When V4O7 (P-1) is calculated with Boltzmann equation in the hybrid HSE06 (remark: without scattering by spins), the κ_ph anisotropy ratio (max/min, 300 K, HSE06-BTE) is 1.34, the min. principal κ_L (300 K, BTE, HSE06) is 10.34 W/m·K and the average lattice thermal conductivity at room temperature from the Boltzmann transport equation (HSE06) is 12.06 W/m·K.
When rhombohedral Pt2Te2Se (R-3m) is calculated with Boltzmann equation in the hybrid HSE06+D3 (remark: without scattering by electrons; metallic, and in good metals electrons carry most of the heat; the lattice part leaves out scattering by electrons, so may be too high), the κ_ph anisotropy ratio (max/min, 300 K, HSE06-BTE) is 4.88, the min. principal κ_L (300 K, BTE, HSE06) is 2.55 W/m·K and the HSE06 lattice thermal conductivity κ_lat at room temperature, averaged over x, y and z is 9.2 W/m·K.
We ran Boltzmann equation in the hybrid HSE06+D3 on trigonal Bi2Sn2Te5 (P-3m1) (remark: relaxed again to a volume 9% smaller than its try's) and found that its κ_ph anisotropy ratio (max/min, 300 K, HSE06-BTE) is 1.46, its fractional contribution of the wave-like channel to κ_ph at room temperature (BTE, HSE06 force constants) is 11.54 %, its mean ratio of phonon linewidth to phonon frequency at room temperature from the Boltzmann equation with HSE06 force constants is 2.00 %, its lowest principal lattice thermal conductivity κ_lat at room temperature with the HSE06 hybrid functional is 1.52 W/m·K and its average lattice thermal conductivity at room temperature from the Boltzmann transport equation (HSE06) is 1.98 W/m·K.
We ran Boltzmann equation in the hybrid HSE06 on orthorhombic MnVO4 (Imma) (remark: without scattering by spins) and found that its κ_ph anisotropy ratio (max/min, 300 K, HSE06-BTE) is 5.01, its min. principal κ_L (300 K, BTE, HSE06) is 2.67 W/m·K and its HSE06 lattice thermal conductivity κ_lat at room temperature, averaged over x, y and z is 8.33 W/m·K.
We ran Boltzmann equation in the hybrid HSE06 on CoGa2S4 (I-4) (remark: without scattering by spins) and found that its κ_ph anisotropy ratio (max/min, 300 K, HSE06-BTE) is 1.35, its min. principal κ_L (300 K, BTE, HSE06) is 15.67 W/m·K and its HSE06 lattice thermal conductivity κ_lat at room temperature, averaged over x, y and z is 17.5 W/m·K.
When sarcopside-type Ni3(PO4)2 is calculated with Boltzmann equation in the hybrid HSE06 (remark: without scattering by spins), the κ_ph anisotropy ratio (max/min, 300 K, HSE06-BTE) is 1.70, the lowest principal lattice thermal conductivity κ_lat at room temperature with the HSE06 hybrid functional is 5.05 W/m·K and the average lattice thermal conductivity at room temperature from the Boltzmann transport equation (HSE06) is 7.06 W/m·K.
When NiSO4 (Cmcm) is calculated with Boltzmann equation in the hybrid HSE06 (remark: without scattering by spins), the κ_ph anisotropy ratio (max/min, 300 K, HSE06-BTE) is 1.43, the min. principal κ_L (300 K, BTE, HSE06) is 6.52 W/m·K and the average lattice thermal conductivity at room temperature from the Boltzmann transport equation (HSE06) is 7.82 W/m·K.
We ran Boltzmann equation in the hybrid HSE06 on chalcopyrite ZnSiAs2 and found that its κ_ph anisotropy ratio (max/min, 300 K, HSE06-BTE) is 1.02, its min. principal κ_L (300 K, BTE, HSE06) is 20.76 W/m·K, its mode-averaged phonon linewidth normalized by frequency at room temperature with the HSE06 hybrid functional is 0.5 % and its average lattice thermal conductivity at room temperature from the Boltzmann transport equation (HSE06) is 21.04 W/m·K. In the lab, it shows a thermal conductivity of 14 W/(m K) (300 K).
When monoclinic GdNbO4 is calculated with Boltzmann equation in the hybrid HSE06 (remark: without scattering by spins), the κ_ph anisotropy ratio (max/min, 300 K, HSE06-BTE) is 1.38, the min. principal κ_L (300 K, BTE, HSE06) is 3.49 W/m·K and the HSE06 lattice thermal conductivity κ_lat at room temperature, averaged over x, y and z is 4.24 W/m·K.
We ran Boltzmann equation in the hybrid HSE06 on monoclinic Mg6SeS5 (C2/m) and found that its κ_ph anisotropy ratio (max/min, 300 K, HSE06-BTE) is 1.16, its min. principal κ_L (300 K, BTE, HSE06) is 5.47 W/m·K, its mean ratio of phonon linewidth to phonon frequency at room temperature from the Boltzmann equation with HSE06 force constants is 1.96 %, its average lattice thermal conductivity at room temperature from the Boltzmann transport equation (HSE06) is 5.82 W/m·K and its κ_l,avg (HSE06, T = 300 K, grain size 20 nm) is 2.69 W/m·K.
When tetragonal EuGd2S4 (I-42d) is calculated with Boltzmann equation in the hybrid HSE06 (remark: without scattering by spins, k-mesh untested), the κ_ph anisotropy ratio (max/min, 300 K, HSE06-BTE) is 1.11, the lowest principal lattice thermal conductivity κ_lat at room temperature with the HSE06 hybrid functional is 1.36 W/m·K and the average lattice thermal conductivity at room temperature from the Boltzmann transport equation (HSE06) is 1.46 W/m·K.
We ran Boltzmann equation in the hybrid HSE06 on tetragonal CrSnSbO6 (P42nm) (remark: without scattering by spins) and found that its κ_ph anisotropy ratio (max/min, 300 K, HSE06-BTE) is 1.25, its min. principal κ_L (300 K, BTE, HSE06) is 32.29 W/m·K and its HSE06 lattice thermal conductivity κ_lat at room temperature, averaged over x, y and z is 34.97 W/m·K.
When monoclinic Ca2GaSnN (P21/m) is calculated with Boltzmann equation in the hybrid HSE06 (remark: without scattering by electrons; metallic, and in good metals electrons carry most of the heat; the lattice part leaves out scattering by electrons, so may be too high), the κ_ph anisotropy ratio (max/min, 300 K, HSE06-BTE) is 2.17, the min. principal κ_L (300 K, BTE, HSE06) is 1.12 W/m·K, the average lattice thermal conductivity at room temperature from the Boltzmann transport equation (HSE06) is 1.79 W/m·K and the κ_l,avg (HSE06, T = 300 K, grain size 50 nm) is 1.1 W/m·K.
We ran Boltzmann equation in the hybrid HSE06 on rhombohedral CsNiAsO4 (R-3) (remark: without scattering by spins) and found that its κ_ph anisotropy ratio (max/min, 300 K, HSE06-BTE) is 3.76, its min. principal κ_L (300 K, BTE, HSE06) is 1.14 W/m·K and its HSE06 lattice thermal conductivity κ_lat at room temperature, averaged over x, y and z is 3.24 W/m·K.
When triclinic CuMn2(PO4)2 (P-1) is calculated with Boltzmann equation in the hybrid HSE06 (remark: without scattering by spins), the κ_ph anisotropy ratio (max/min, 300 K, HSE06-BTE) is 1.63, the min. principal κ_L (300 K, BTE, HSE06) is 5.09 W/m·K and the average lattice thermal conductivity at room temperature from the Boltzmann transport equation (HSE06) is 6.77 W/m·K.
We ran Boltzmann equation in the hybrid HSE06 on cubic Mo3Zn3N (Fd-3m) (remark: without scattering by electrons; metallic, and in good metals electrons carry most of the heat; the lattice part leaves out scattering by electrons, so may be too high) and found that its κ_ph anisotropy ratio (max/min, 300 K, HSE06-BTE) is 1.00, its lowest principal lattice thermal conductivity κ_lat at room temperature with the HSE06 hybrid functional is 10.0 W/m·K and its average lattice thermal conductivity at room temperature from the Boltzmann transport equation (HSE06) is 10.04 W/m·K.
When Y2VO5 (C2/c) is calculated with Boltzmann equation in the hybrid HSE06 (remark: without scattering by spins), the κ_ph anisotropy ratio (max/min, 300 K, HSE06-BTE) is 1.25, the min. principal κ_L (300 K, BTE, HSE06) is 2.44 W/m·K and the HSE06 lattice thermal conductivity κ_lat at room temperature, averaged over x, y and z is 2.72 W/m·K.
We ran Boltzmann equation in the hybrid HSE06+D3 on monoclinic Ca2BN (C2/m) (remark: without scattering by electrons; metallic, and in good metals electrons carry most of the heat; the lattice part leaves out scattering by electrons, so may be too high) and found that its κ_ph anisotropy ratio (max/min, 300 K, HSE06-BTE) is 3.77, its min. principal κ_L (300 K, BTE, HSE06) is 4.23 W/m·K and its HSE06 lattice thermal conductivity κ_lat at room temperature, averaged over x, y and z is 11.44 W/m·K.
We ran Boltzmann equation in the hybrid HSE06 on MnV4O12 (C2) (remark: without scattering by spins) and found that its κ_ph anisotropy ratio (max/min, 300 K, HSE06-BTE) is 1.45, its min. principal κ_L (300 K, BTE, HSE06) is 1.52 W/m·K and its HSE06 lattice thermal conductivity κ_lat at room temperature, averaged over x, y and z is 1.76 W/m·K.
When tetragonal SrCrF4 (I4/mcm) is calculated with Boltzmann equation in the hybrid HSE06 (remark: without scattering by spins), the κ_ph anisotropy ratio (max/min, 300 K, HSE06-BTE) is 1.13, the min. principal κ_L (300 K, BTE, HSE06) is 3.46 W/m·K and the HSE06 lattice thermal conductivity κ_lat at room temperature, averaged over x, y and z is 3.61 W/m·K.
When double perovskite Sr2CuTeO6 is calculated with Boltzmann equation in the hybrid HSE06 (remark: without scattering by spins), the κ_ph anisotropy ratio (max/min, 300 K, HSE06-BTE) is 1.28, the min. principal κ_L (300 K, BTE, HSE06) is 1.76 W/m·K and the HSE06 lattice thermal conductivity κ_lat at room temperature, averaged over x, y and z is 2.08 W/m·K.
We ran Boltzmann equation in the hybrid HSE06 on rhombohedral Y3MoO6 (R-3) (remark: without scattering by spins) and found that its κ_ph anisotropy ratio (max/min, 300 K, HSE06-BTE) is 1.20, its min. principal κ_L (300 K, BTE, HSE06) is 12.72 W/m·K and its HSE06 lattice thermal conductivity κ_lat at room temperature, averaged over x, y and z is 14.41 W/m·K.
We ran Boltzmann equation in the hybrid HSE06 on cubic La4Si3 (I-43d) (remark: without scattering by electrons; metallic, and in good metals electrons carry most of the heat; the lattice part leaves out scattering by electrons, so may be too high) and found that its κ_ph anisotropy ratio (max/min, 300 K, HSE06-BTE) is 1.00, its min. principal κ_L (300 K, BTE, HSE06) is 3.09 W/m·K and its average lattice thermal conductivity at room temperature from the Boltzmann transport equation (HSE06) is 3.09 W/m·K.
When monoclinic FeO (C2/c) is calculated with Boltzmann equation in the hybrid HSE06 (remark: without scattering by spins), the κ_ph anisotropy ratio (max/min, 300 K, HSE06-BTE) is 1.54, the min. principal κ_L (300 K, BTE, HSE06) is 6.09 W/m·K and the HSE06 lattice thermal conductivity κ_lat at room temperature, averaged over x, y and z is 8.2 W/m·K. In experiments on FeO (Fm-3m), the thermal conductivity is 2.3 W/(m K) (polycrystal, 298 K, laser flash).